Simulation summary

Calculations on Fe2Co2Ni3Pt (Fmmm, No. 69) with DFT-r2SCAN yield an enthalpy of mixing ΔH_mix from the P4/mmm end members FeCoNi2 and FeCoPt2 of 8.304 meV/atom, a ν_VRH of 0.304, a longitudinal sound speed in the polycrystalline material of 5.598 km s⁻¹, a shear sound speed (polycrystalline) of 2.971 km s⁻¹ and a Debye temperature from elastic constants of 436.0 K. Calculations on ordered Hf2.5Zr0.5As4 (I-4, No. 82) with DFT-PBEsol yield a formation energy of -0.87 eV/atom. With rev-vdW-DF2, we obtain for Hf2GaN (R-3m, No. 166) an electronic density of states near the Fermi level (within about 0.2 eV) of 0.362 states/eV per atom and an average Fermi velocity of 5.122 10⁵ m/s. With DFT-HSE06, we obtain for ordered NbAs0.125P0.875 (Cmm2, No. 35) (12 GPa) a mean atomic volume of 15.0 Å^3/atom. Calculations on NaRhSSe (R3m, No. 160) with DFT-r2SCAN yield a direction-averaged hole mass m_h (harmonic mean) of 1.524 mₑ. Calculations on Cr3C (Immm, No. 71) with DFT-r2SCAN yield a formation energy of 0.25 eV/atom. Calculations on Li2MgZnH6 (R3) (at 3 GPa) with r2SCANh yield a calculated minimum direct band gap of 4.088 eV. Calculations on Ti2VBi (P4/mmm, No. 123) with MS-B86bl yield a calculated band-gap energy of 0.00 eV. With DFT-r2SCAN, we obtain for Sr2ScTaO6 (R-3) a direction-averaged hole mass m_h (harmonic mean) of 3.209 mₑ. With DFT-PBEsol, we obtain for α-titanium ((10-10)-plane biaxial strain: +1.2%) a lowest Γ-point phonon frequency excluding acoustic modes (imaginary reported as negative) of 124.7 1/cm. Calculations on Ti2RuSi2 (Immm, No. 71) ((001)-plane biaxial strain: +0.8%) with PET-OMat-S (machine-learned potential) (remark: without LO-TO splitting) yield a highest phonon wavenumber at q = 0 (without LO–TO splitting) of 473 1/cm. With PET-MAD-S 1.6 (machine-learned potential), we obtain for LuGeS (P4/nmm, No. 129) (remark: without LO-TO splitting) a highest phonon wavenumber at q = 0 (without LO–TO splitting) of 271 1/cm. Calculations on Ba2NiAuAs2 (P-6m2, No. 187) with DFT-PBEsol yield a ν_VRH of 0.300, a longitudinal sound speed in the polycrystalline material of 3.704 km s⁻¹, a shear sound speed (polycrystalline) of 1.981 km s⁻¹ and a Debye temperature from elastic constants of 225.2 K. Calculations on CdSiF6 (Fm-3m) (at 16 GPa) with DFT-HSE06 yield a calculated minimum direct band gap of 8.692 eV. Calculations on Sc3NiCu2 (Cmmm, No. 65) with DFT-HSE06 yield a Debye temperature from elastic constants of 379.5 K. Calculations on KBiTeSe (R3m) with LMBJ yield a calculated band-gap energy of 1.70 eV. With PET-MAD-S 1.6 (machine-learned potential), we obtain for boron subphosphide (R-3m, No. 166) (10 GPa) a directionally averaged lattice thermal conductivity κ_L at 300 K of 157.6 W/(m·K), a lattice thermal conductivity κ_⊥ (normal to c) at 300 K of 169.6 W/(m·K), a c-axis κ_lat at 300 K of 133.6 W/(m·K) and a κ_l,avg (300 K, no isotope scattering) of 175.3 W/(m·K). In the lab, B6P (rhombohedral, R-3m) at ambient pressure shows a thermal conductivity of 0.38 W/(cm K). In the lab, B6P (boron carbide type, R-3m) at ambient pressure shows a thermal conductivity of 38 W/(m K) (polycrystal, 300 K). Calculations on Cu3Au-type TiIr3 with DFT-HSE06 yield a mean atomic volume of 14.1 Å^3/atom. Experimentally, it has a volume of 14.36 Å³/atom (diffraction). With DFT-PBEsol, we obtain for Pb2SnS2Te (P-3m1, No. 164) a formation energy of -0.44 eV/atom. With DFT-PBEsol, we obtain for CsAuCdSe2 (Cmme, No. 67) (under biaxial strain of +1.5% in the (001) plane, other dimensions fixed) an energy relative to the unstrained structure of 1.654 meV/atom and a mean biaxial stress (tension positive) of 0.563 GPa. Calculations on Cd3HgSTe3 (P3m1) (-0.5% uniaxial strain along [11-20]) with DFT-r2SCAN yield a mean atomic volume of 32.7 Å^3/atom. With DFT-r2SCAN, we obtain for Sn4CGe3 (P-4m2, No. 115) (remark: metallic, and in good metals electrons carry most of the heat; the lattice part leaves out scattering by electrons, so may be too high) a lowest Γ-point phonon frequency excluding acoustic modes (imaginary reported as negative) of 48.29 1/cm, a directionally averaged lattice thermal conductivity κ_L at 300 K of 16.27 W/(m·K), a lattice thermal conductivity κ_⊥ (normal to c) at 300 K of 17.80 W/(m·K), a c-axis κ_lat at 300 K of 13.19 W/(m·K) and a κ_l,avg (300 K, no isotope scattering) of 17.56 W/(m·K). With DFT-PBEsol, we obtain for HfSn3O8 (C222) a lowest Γ-point phonon frequency excluding acoustic modes (imaginary reported as negative) of 97.85 1/cm, a directionally averaged lattice thermal conductivity κ_L at 300 K of 14.96 W/(m·K) and a κ_l,avg (300 K, no isotope scattering) of 15.16 W/(m·K). With DFT-r2SCAN, we obtain for Hf5Hg (P4/mmm, No. 123) (remark: without LO-TO splitting) a highest phonon wavenumber at q = 0 (without LO–TO splitting) of 142 1/cm.